[WC] TaWMoP3 [Amm2], C substituting for P (next to 4 Mo and 2 W), 16.7% C: electronic DOS in a window of about ±0.4 eV centered on the Fermi energy = 0.383 states/eV per atom
[DFT (PBEsol)] hexagonal ZrSiC₂ [P6₃mc] (remark: without LO-TO splitting): highest-frequency Γ mode without LO–TO splitting = 799 cm⁻¹
[rev-vdW-DF2] gray As [R-3m]: bulk elastic modulus = 49 GPa [expt.: bulk modulus = 41.2 GPa (single crystal, single-crystal X-ray diffraction in helium at room temperature)]
[DFT (PBE)] rhombohedral GaAl₂B₂N₅ [R3m], Si_B defect (site 2 of 2), 25% Si substitution: calculated gap between the highest occupied and lowest unoccupied levels = 0.000 eV
[DFT (PBE)] monoclinic ZrO2 [P21/c], (001) surface, 8.0 Å film: surface formation energy = 1.1 J m⁻² [expt.: ZrO2 (monoclinic, P21/c): mean surface energy = 1.9 J/m² (surface enthalpy, derived from experimental data)]
[DFT (PBE)] β-Y₂Si₂O₇ [C2/m], (110) facet, thickness t = 16.3 Å: average nearest-neighbor distance = 1.748 angstrom, extent of the slab's atomic coordinates along the surface normal = 15.11 angstrom, shortest interatomic distance = 1.625 angstrom
[DFT (LDA)] orthorhombic MnP [Pnma], (100) facet, thickness t = 5.1 Å: magnetic moment = 1.1 Bohr magnetons per atom
[DFT (r2SCAN)] ε-Cu₃Sn [Pmmn], (100) facet, thickness t = 4.3 Å: surface formation energy = 1.0 J m⁻²